First-principles data

Task: estimate the GGA-PBEsol result for tetragonal AuTlSe2 [I-4m2] ((001) in-plane biaxial strain of +1%).
Answer: density of states within about 0.2 eV of the Fermi energy 0.720 states/eV per atom, mean carrier speed at the Fermi energy 4.241 10⁵ m/s, ΔE vs. the undeformed cell 0.113 meV atom⁻¹ and average in-plane stress (σ_xx + σ_yy)/2 (tensile > 0) 0.180 GPa

Task: estimate the GGA-PBE result for tetragonal PdCuAl4 [P4/mmm] (remark: doubtful).
Answer: density of states within about 0.2 eV of the Fermi energy 0.622 states/eV per atom

Task: estimate the r²SCAN+rVV10 result for rhombohedral IrV2RuO6 [R3].
Answer: density of states within about 0.2 eV of the Fermi energy 0.502 states/eV per atom, near-E_F spin polarization 100 % and maximum local spin moment 1.710 μB

Q: What does LDA give for orthorhombic PbZnSSe [Amm2]?
A: The density of states within about 0.2 eV of the Fermi energy is 0.318 states/eV per atom and the mean carrier speed at the Fermi energy is 4.483 10⁵ m/s.

Q: What does revPBE give for orthorhombic MnFePtNi [Pmmm] ((100) in-plane biaxial strain of +2%) (remark: not the ground state)?
A: The density of states within about 0.2 eV of the Fermi energy is 1.118 states/eV per atom, the near-E_F spin polarization is -1.81 % and the maximum local spin moment is 3.031 μB.

Task: estimate the GGA-PBE result for monoclinic TiNbMo2 [C2/m] ([001], [010] shear strain component = +4.5%).
Answer: density of states within about 0.2 eV of the Fermi energy 1.114 states/eV per atom, mean carrier speed at the Fermi energy 4.481 10⁵ m/s, ΔE vs. the undeformed cell 7.129 meV atom⁻¹ and τ_shear 3.077 GPa

Task: estimate the optB86b-vdW result for PtSTe [P-6m2].
Answer: density of states within about 0.2 eV of the Fermi energy 0.564 states/eV per atom

Task: estimate the r²SCAN result for monoclinic Ag5In4Sn [Cm] ((010)-plane biaxial strain: +2%, cell clamped out of plane).
Answer: density of states within about 0.2 eV of the Fermi energy 0.330 states/eV per atom and average in-plane stress (σ_xx + σ_yy)/2 (tensile > 0) 2.403 GPa

Task: estimate the GGA-PBE result for monoclinic ordered WGe0.5Si1.5 [Cm] ((001) in-plane biaxial strain of -2.4%).
Answer: density of states within about 0.2 eV of the Fermi energy 0.126 states/eV per atom, ΔE vs. the undeformed cell 26.25 meV atom⁻¹ and average in-plane stress (σ_xx + σ_yy)/2 (tensile > 0) -12.80 GPa

Q: What does GGA-PBEsol give for monoclinic Fe2Ni5 [C2/m]?
A: The density of states within about 0.2 eV of the Fermi energy is 1.072 states/eV per atom, the near-E_F spin polarization is -67.95 % and the maximum local spin moment is 2.608 μB.

Q: What does optB86b-vdW give for fluorite-type Al2Cu?
A: The density of states within about 0.2 eV of the Fermi energy is 0.284 states/eV per atom, the mean carrier speed at the Fermi energy is 11.38 10⁵ m/s, the Hill-averaged shear modulus G_H is 56.11 GPa, the Hill-averaged Young's modulus is 141.3 GPa, the elastic tensor component C11 is 160.5 GPa and the elastic tensor component C12 is 66.15 GPa.
As measured, Al2Cu (I4/mcm) has a shear modulus of 41.4 GPa (4.2 K, ultrasonic pulse-echo) and a Young's modulus of 110 GPa.

Task: estimate the LDA result for PdTi austenite.
Answer: density of states within about 0.2 eV of the Fermi energy 1.612 states/eV per atom and mean carrier speed at the Fermi energy 3.442 10⁵ m/s

Task: estimate the LDA result for B8 aluminium phosphide (under 2 GPa pressure, NiAs-type starting geometry).
Answer: density of states within about 0.2 eV of the Fermi energy 0.164 states/eV per atom, mean carrier speed at the Fermi energy 5.944 10⁵ m/s and enthalpy difference with respect to the P63/mmc structure -479.0 meV atom⁻¹

Task: estimate the LDA result for cubic AgP3 [Pm-3m] (remark: doubtful).
Answer: density of states within about 0.2 eV of the Fermi energy 0.495 states/eV per atom and mean carrier speed at the Fermi energy 7.645 10⁵ m/s

Task: estimate the optB88-vdW result for AuIn2Sn2 [I4mm].
Answer: density of states within about 0.2 eV of the Fermi energy 0.453 states/eV per atom

Task: estimate the GFN1-xTB (tight binding) result for monoclinic ordered Sn0.125Ge0.875 [Cm] ((001) in-plane biaxial strain of +2%).
Answer: density of states within about 0.2 eV of the Fermi energy 0.034 states/eV per atom, ΔE vs. the undeformed cell 6.812 meV atom⁻¹ and average in-plane stress (σ_xx + σ_yy)/2 (tensile > 0) 2.078 GPa

Q: What does GGA-PBE give for β-tin germanium [I41/amd]?
A: The density of states within about 0.2 eV of the Fermi energy is 0.408 states/eV per atom and the mean carrier speed at the Fermi energy is 13.20 10⁵ m/s.

Q: What does GGA-PBEsol give for hexagonal ordered Hf0.5Zr0.5Ni3 [P-6m2]?
A: The density of states within about 0.2 eV of the Fermi energy is 0.273 states/eV per atom.

Q: What does rev-vdW-DF2 give for rhombohedral TaWC2 [R-3m] (uniaxial [1-100] strain of +2.4%, laterally clamped) (remark: doubtful: the k-mesh, or the interpolation on it, may be too coarse)?
A: The density of states within about 0.2 eV of the Fermi energy is 0.393 states/eV per atom.

Q: What does GGA-PBE give for rhombohedral NiRu [R-3m] ((0001)-plane biaxial strain: +3.6%, cell clamped out of plane)?
A: The density of states within about 0.2 eV of the Fermi energy is 1.637 states/eV per atom, the mean carrier speed at the Fermi energy is 2.830 10⁵ m/s, the ΔE vs. the undeformed cell is 57.11 meV atom⁻¹ and the average in-plane stress (σ_xx + σ_yy)/2 (tensile > 0) is 17.94 GPa.

Task: estimate the GGA-PBE result for tetragonal EuGa4 [I4/mmm] ((001)-plane biaxial strain: +4.5%, cell clamped out of plane) (remark: doubtful).
Answer: density of states within about 0.2 eV of the Fermi energy 0.510 states/eV per atom and near-E_F spin polarization 38.48 %

Q: What does GGA-PBEsol give for PtCuOSe [R3m] (-1.5% biaxial strain in the (10-10) plane, other dimensions held)?
A: The density of states within about 0.2 eV of the Fermi energy is 0.602 states/eV per atom, the ΔE vs. the undeformed cell is 8.133 meV atom⁻¹ and the average in-plane stress (σ_xx + σ_yy)/2 (tensile > 0) is -6.316 GPa.

Task: estimate the LDA+SOC result for orthorhombic TiNbGe2 [Pmm2].
Answer: density of states within about 0.2 eV of the Fermi energy 0.543 states/eV per atom and mean carrier speed at the Fermi energy 4.971 10⁵ m/s

Task: estimate the GGA-PBE result for hexagonal Ta2NbN3 [P-6] ((0001) in-plane biaxial strain of -1.2%) (remark: doubtful).
Answer: density of states within about 0.2 eV of the Fermi energy 0.106 states/eV per atom

Task: estimate the rSCAN result for orthorhombic ordered Hf0.5Ti0.5B [Pmc21] (+1% uniaxial strain parallel to [100]).
Answer: density of states within about 0.2 eV of the Fermi energy 0.446 states/eV per atom

Task: estimate the GGA-PBEsol result for hexagonal TaPbSe2 [P-6m2].
Answer: density of states within about 0.2 eV of the Fermi energy 0.417 states/eV per atom, mean carrier speed at the Fermi energy 5.024 10⁵ m/s, direction-averaged Drude plasma frequency 4.352 eV, ab-plane unscreened plasma frequency 5.051 eV, bare c-axis plasma frequency ω_p,c 2.405 eV and ρ × λ (directional average) 18.41 10⁻¹⁶ Ω m²

Task: estimate the GGA-PBEsol result for FeRhNi2 [R-3m] (remark: doubtful: the average over energy may be far from the value at the Fermi level itself, and can even change the other way).
Answer: density of states within about 0.2 eV of the Fermi energy 1.290 states/eV per atom, mean carrier speed at the Fermi energy 2.667 10⁵ m/s and near-E_F spin polarization -39.20 %

Task: estimate the GGA-PBEsol result for monoclinic In2Ag3Bi2 [C2/m] (fixed In2Ag3Sn2 cell).
Answer: density of states within about 0.2 eV of the Fermi energy 0.366 states/eV per atom

Q: What does r²SCAN give for hexagonal Ta3C2 [P63/mmc]?
A: The density of states within about 0.2 eV of the Fermi energy is 0.548 states/eV per atom.

Task: estimate the GGA-PBEsol result for monoclinic Pt2Ni2SiGe3 [Pm].
Answer: density of states within about 0.2 eV of the Fermi energy 0.364 states/eV per atom

Q: What does r²SCAN+rVV10 give for cubic tungsten(II) oxide [Pm-3m]?
A: The density of states within about 0.2 eV of the Fermi energy is 0.774 states/eV per atom.

Task: estimate the PW91 result for tetragonal Sr2TiMnO6 [P4/mmm] (remark: not the ground state; doubtful).
Answer: density of states within about 0.2 eV of the Fermi energy 0.086 states/eV per atom and near-E_F spin polarization 81.01 %